Experimentally, WMoS4 (alloy, P63/mmc) has a band gap of 1.4 eV (photoluminescence at ambient conditions). PBEsol+SOC gives WMoS4 (space group P-6m2) a computed VBM–CBM gap of 0.7 eV.
As measured, Cs3Bi (phase not stated) at ambient pressure has a band gap of 0.55 eV. HSE06 predicts that Cs3Bi (space group Fm-3m) (at 2 GPa) has a computed VBM–CBM gap of 1.3 eV.
In experiments on unstrained ZrO2 (phase not stated), the band gap is 5.8 eV (indirect). HSE06@PBE predicts that orthorhombic zirconium oxide (space group No. 29) (+3% biaxial strain in the (100) plane, other dimensions held) has a computed VBM–CBM gap of 5.7 eV.
Experiment gives WSe2 (layer-type, P63/mmc) at ambient pressure a band gap of 1.2 eV. PBEsol0 predicts that 2H-tungsten(IV) selenide (at 2 GPa) has a computed VBM–CBM gap of 1.8 eV.
PBE0 gives cubic Ca3PbS (space group No. 221) (at 1 GPa) a computed VBM–CBM gap of 1.0 eV.
HSE06 gives a sheet of CdSnBr6 (on the lattice of ZnSnBr6) a computed VBM–CBM gap of 3.0 eV.
r2SCANh predicts that tetragonal Si2CO2 (space group No. 119) has a computed VBM–CBM gap of 4.0 eV.
LDA predicts that hexagonal Sc6VTe2 (space group No. 189) has a computed VBM–CBM gap of 0.0 eV.
HSE06 gives Cu3NbSe2S2 (space group Cmm2) a computed VBM–CBM gap of 2.4 eV.
PBE predicts that Te2MoO9 (space group Cmmm) has a computed VBM–CBM gap of 0.2 eV.
r2SCAN+rVV10 gives orthorhombic ordered WS0.5Se1.5 (space group No. 31) (+1.8% shear strain between [100] and [010]) a computed VBM–CBM gap of 1.1 eV.
GW (G0W0 from PBE) predicts that SnSiC2 (space group P3m1) (-1.5% biaxial strain in the (0001) plane) has a computed VBM–CBM gap of 2.2 eV.
PBE predicts that MgNiF4 (space group Cmmm) has a computed VBM–CBM gap of 1.5 eV.
PBE+rVV10L gives cubic ordered In0.5Al0.5As (space group No. 216) (on the lattice of InAlP2) a computed VBM–CBM gap of 0.8 eV.
PBE+D3(BJ) gives WMo3S8 (space group Imm2) (-1.5% biaxial strain in the (010) plane) a computed VBM–CBM gap of 0.8 eV.
As measured, MoSSe (P3m1) has an optical gap of 1.68 eV (film, 1 layer, photoluminescence). GFN1-xTB (tight binding) gives hexagonal MoSSe (space group No. 186) (remark: doubtful: it relaxed to a cell whose proportions differ from the given one's by over 8%) a computed VBM–CBM gap of 1.1 eV.
revPBE predicts that cubic ordered Ge0.5Si0.5O2 (space group No. 216) has a computed VBM–CBM gap of 4.5 eV.
Experiment gives CsSnCl3 (Pm-3m) an optical gap of 2.83 eV (at room temperature, by diffuse reflectance, on a powder). HSE06@PBE predicts that cubic cesium trichlorostannate (space group No. 221) has a computed VBM–CBM gap of 1.3 eV.
Experiment gives GeO2 (rutile, P42/mnm) a band gap of 4.68 eV (10 K, optical absorption). mBJ predicts that monoclinic germanium oxide (space group No. 15) has a computed VBM–CBM gap of 5.8 eV.
In the lab, unstrained Ta2O5 (phase not stated) shows a band gap of 3.9 eV. HSE06@PBE gives orthorhombic tantalum(V) oxide (space group No. 65) (+0.8% biaxial strain in the (001) plane) a computed VBM–CBM gap of 4.0 eV.
r2SCAN0 predicts that tetragonal ordered Ba0.5Ca0.5ZrO3 (space group No. 123) has a computed VBM–CBM gap of 5.9 eV.
HSE06@PBE gives orthorhombic Ga3PAsSb (space group No. 44) (+0.5% biaxial strain in the (001) plane) a computed VBM–CBM gap of 1.0 eV.
In the lab, unstrained InN (P63mc) shows a band gap of 0.7 eV (photoluminescence). AM05 gives wurtzite indium mononitride (space group No. 186) (-1% uniaxial strain along [0001]) (remark: doubtful: the gap is so narrow that the bands may be crossed or inverted) a computed VBM–CBM gap of 0.0 eV.
Experimentally, Rb2PdC2 (P-3m1) has an optical gap of 2.77 eV (at the absorption edge's inflection point, at an unstated temperature, by diffuse reflectance, on a powder). LDA predicts that trigonal Rb2PdC2 (space group No. 164) (on the lattice of K2PdC2) has a computed VBM–CBM gap of 1.7 eV.